{"formula": "Nb8In", "sg": "#139", "xc": "PBEsol", "volume [Å³/atom]": 17.9}
{"formula": "PdHF6", "sg": "#12", "case": "-0.75% isotropic strain within the (001) plane", "xc": "r2SCAN+D3(BJ)", "volume [Å³/atom]": 11.4}
{"formula": "RhCu2Al3", "sg": "#164", "xc": "HSE06", "volume [Å³/atom]": 13.2}
{"formula": "ordered Ge0.875Si0.125", "sg": "#115", "case": "uniaxial strain ∥ [100]: -1%", "xc": "LDA", "volume [Å³/atom]": 22.1}
{"formula": "WMo5N3", "sg": "#156", "case": "+1% isotropic strain within the (0001) plane", "xc": "PBEsol", "volume [Å³/atom]": 11.9}
{"formula": "KBaP", "sg": "#216", "case": "-1.2% isotropic strain within the (110) plane", "xc": "PET-MAD-S 1.6 (machine-learned potential)", "volume [Å³/atom]": 36.3}
{"formula": "Hf5Ta", "sg": "P-62m", "xc": "r2SCAN", "volume [Å³/atom]": 21.6}
{"formula": "W2Nb2C3", "sg": "#12", "xc": "PET-MAD-S 1.6 (machine-learned potential)", "volume [Å³/atom]": 11.8}
{"formula": "CoAuSn", "sg": "#139", "case": "pressure: 12 GPa", "xc": "PET-MAD-S 1.6 (machine-learned potential)", "volume [Å³/atom]": 15.8}
{"formula": "chalcopyrite LiInTe2", "xc": "r2SCAN+D3(BJ)-ATM", "volume [Å³/atom]": 32.7}
{"formula": "Co4Pt", "sg": "#87", "case": "↑↑ spin arrangement", "xc": "PBEsol", "volume [Å³/atom]": 11.4}
{"formula": "Y4PtAl3", "sg": "Pmm2", "xc": "PBEsol", "volume [Å³/atom]": 23.3}
{"formula": "YNbSe4", "sg": "#88", "case": "pressure: 2 GPa", "xc": "r2SCAN", "volume [Å³/atom]": 25.6}
{"formula": "CoZnAl2", "sg": "#63", "xc": "r2SCAN+rVV10", "volume [Å³/atom]": 13.4}
{"formula": "Zn2Cd2SSe2Te", "sg": "Amm2", "xc": "r2SCAN", "volume [Å³/atom]": 26.3}
{"formula": "InAl5SbAs5", "sg": "#156", "case": "pressure: 2 GPa", "xc": "PBEsol", "volume [Å³/atom]": 24.0}
{"formula": "W2CrMn", "sg": "#225", "xc": "rev-vdW-DF2", "volume [Å³/atom]": 13.4}
{"formula": "Ti2V2Si2C", "sg": "#8", "case": "pressure: 6 GPa", "xc": "PBEsol", "volume [Å³/atom]": 12.6}
{"formula": "ScCuNiGe2", "sg": "I-4m2", "xc": "MACE-MPA-0 (machine-learned potential)", "volume [Å³/atom]": 15.5}
{"formula": "ordered Cd0.75Hg0.25Se0.25Te0.75", "sg": "#156", "xc": "r2SCAN", "volume [Å³/atom]": 33.5}
{"formula": "Hf4BP3", "sg": "#221", "case": "pressure: 6 GPa", "xc": "r2SCAN", "volume [Å³/atom]": 16.3}
{"formula": "CdS", "sg": "#136", "experimental value": "CdS (F-43m): volume 24.81 Å³/atom (diffraction)", "xc": "PET-OMat-S (machine-learned potential)", "volume [Å³/atom]": 27.5}
{"formula": "SbS2", "sg": "#12", "case": "-1.5% isotropic strain within the (001) plane", "xc": "r2SCAN+D3(BJ)", "volume [Å³/atom]": 23.6}
{"formula": "ZrMoCrN3", "sg": "#44", "xc": "PET-OMat-S (machine-learned potential)", "volume [Å³/atom]": 10.5}